Simulation summary

formula; symmetry; case; theory; volume [Å³ per atom]; lab value
Cs3As7; P21/m; no spin; r²SCAN+rVV10; 38; Cs3As7 (Pbca): volume = 36.98 Å³/atom (diffraction)
Mn₃Al₈O₁₈; P2/c; -; r²SCAN+U; 9; -
Ti₂Fe₃Sb₂; R3m; spin-restricted; r²SCAN+rVV10; 15; -
MoO₂(OH)₂·H₂O; C2; -; r²SCAN+D4; 10; -
Ca2CdSb2; Cmc21; -; r²SCAN+rVV10; 29; Ca2CdSb2 (Pnma): volume = 29.25 Å³/atom (120 K, diffraction)
Bi₂Hg₆Te₉; Cm; -; r²SCAN+D4; 35; -
Rb2Pt3Se4; R-3m; -; r²SCAN+rVV10; 29; -
1T-Li₂MnO₂; -; -; DFT (r2SCAN); 9; volume = 9.38 Å³/atom (diffraction)